First-principles data

* hexagonal CCdZr2 (space group P63/mmc, No. 194): HSE06 calculated E_g 0.00 eV
* cubic InMgNiRh (space group F-43m, No. 216): MACE-MPA-0 (machine-learned potential) formation enthalpy -0.37 eV atom⁻¹
* trigonal ordered Sn1.5Si1.5C (space group P3m1, No. 156): HSE06 mean density of states in a window of roughly ±0.2 eV centred on E_F 0.274 states/eV per atom
* Pb2SnSe3 (space group P-3m1): PBEsol C44 49.10 GPa, ν_H 0.259, longitudinal wave speed c_L in a polycrystal 3.521 km/s, shear sound speed (polycrystalline) 2.007 km/s, Θ_D (elastic) 219.4 K
* trigonal MoS4Te4W3 (space group P3m1, No. 156), -3% biaxial strain in the (0001) plane, other dimensions held: PBEsol+DMFT largest lasting magnetic moment of any d shell in the paramagnetic regime 0.029 μB, largest equal-time local magnetic moment of any d shell 1.752 μB
* W3MoS4O4 (space group Pm), -1% uniaxial strain along [100]: BEEF-vdW average volume per atom 15.9 Å³ per atom
* hexagonal Co3Ir (space group P-6m2, No. 187): PBEsol+DMFT largest lasting magnetic moment of any d shell in the paramagnetic regime 0.866 μB, largest equal-time local magnetic moment of any d shell 1.653 μB, quasiparticle mass enhancement 2.187
* tetragonal HfInZr (space group P4/nmm, No. 129): BEEF-vdW average volume per atom 23.5 Å³ per atom
* super-Cmcm indium antimonide, +2.4% uniaxial strain along [100]: HSE12s average volume per atom 28.6 Å³ per atom; vs measured: unstrained InSb (F-43m): volume 33.85 Å³/atom (diffraction)
* RhNi4Al5 (space group P4/mmm): PBEsol bulk modulus K 181 GPa
* orthorhombic CsLi2Sb (space group Pmmn, No. 59): DD-RSH-CAM calculated min. direct gap 1.768 eV
* hexagonal C2SeSnZr4 (space group P-6m2, No. 187): PBEsol C33 274.2 GPa, C44 113.9 GPa, ν_H 0.231, longitudinal wave speed c_L in a polycrystal 6.189 km/s, shear sound speed (polycrystalline) 3.660 km/s, Θ_D (elastic) 471.2 K
* orthorhombic CrIrTe (space group Cmcm, No. 63): r2SCAN+D3(BJ) (remark: without LO-TO splitting) maximum zone-center phonon frequency (no LO-TO splitting) 350 cm^-1
* monoclinic As2AuGe (space group C2/m, No. 12), +1.5% biaxial strain in the (010) plane, other dimensions held: PBEsol mean density of states in a window of roughly ±0.2 eV centred on E_F 0.351 states/eV per atom, average Fermi velocity 8.790 10⁵ m/s, strain energy per atom 5.235 meV atom⁻¹, average in-plane normal stress (+ tensile, − compressive) 2.701 GPa
* hexagonal SnTi (space group P63/mmc, No. 194), on the lattice of TiGe: r²SCAN min. optical phonon freq. at Γ (imag. as negative) 162.2 cm^-1
* tetragonal EuRhSi (space group P4/nmm, No. 129): optPBE-vdW magnetization M 2.40 Bohr magnetons per atom
* RbBC (space group P63/mmc): r²SCAN formation enthalpy 0.34 eV atom⁻¹
* PtAgC4N4 (space group Cmcm), on the lattice of NiAgC4N4: r2SCAN+rVV10 mean density of states in a window of roughly ±0.4 eV centred on E_F 0.272 states/eV per atom
* MoN2F4 (space group P-1), at 1 GPa: rVV10 magnetization M 0.29 Bohr magnetons per atom
* trigonal CaMgNi2P2 (space group P-3m1, No. 164): PBEsol bulk modulus K 104 GPa
* orthorhombic AuCo2Fe2Ti (space group Imm2, No. 44): r²SCAN (remark: doubtful) mean density of states in a window of roughly ±0.4 eV centred on E_F 0.646 states/eV per atom, spin polarization near the Fermi level -42.09 %, highest Gamma-point phonon wavenumber of the calculated cell 331.9 cm^-1, max. atomic spin moment m_s 2.795 μB, alloy formation enthalpy from the F-43m parent compounds TiCo4Au and TiFe4Au -49.99 meV atom⁻¹
* orthorhombic Ir3Li3Si2SnTi3 (space group Imm2, No. 44), +2.25% biaxial strain in the (100) plane, other dimensions held: r²SCAN (remark: without LO-TO splitting) maximum zone-center phonon frequency (no LO-TO splitting) 464 cm^-1
* trigonal Br6CdCsSc (space group P312, No. 149), on the lattice of CsScCdCl6: PBEsol (remark: without LO-TO splitting) maximum zone-center phonon frequency (no LO-TO splitting) 281 cm^-1
* orthorhombic ordered Sc0.75Al0.25N (space group Cmmm, No. 65), -0.5% biaxial strain in the (001) plane: r²SCAN average volume per atom 10.6 Å³ per atom
* TiVN (space group P3m1): SOGGA product of resistivity and electron mean free path in the ab plane 29.66 10⁻¹⁶ Ω m², ρλ product along [001] 22.76 10⁻¹⁶ Ω m²
* Cd2Zn2S3Se (space group Cmm2), +3.6% uniaxial strain along [010]: r²SCAN calculated min. direct gap 1.602 eV
* MnS (space group I-4m2): r²SCAN average volume per atom 21.3 Å³ per atom; vs measured: MnS (F-43m): volume 21.95 Å³/atom (diffraction)
* FeB-type titanium monoboride: LDA average volume per atom 10.2 Å³ per atom; vs measured: volume 10.67 Å³/atom (diffraction)
* monoclinic FMgO4Ru (space group C2/m, No. 12): r²SCAN average volume per atom 15.0 Å³ per atom
* monoclinic Ba2CaNbO6 (space group C2/m, No. 12), -1.5% uniaxial strain along [100]: HISS average volume per atom 15.1 Å³ per atom
* cubic K3Se4V (space group I-43m, No. 217), on the lattice of Tl3VSe4: DD-r2SCANH calculated E_g 2.67 eV
* epsilon-tricobalt nitride, -2.25% biaxial strain in the (11-20) plane: PBEsol (remark: without LO-TO splitting) maximum zone-center phonon frequency (no LO-TO splitting) 628 cm^-1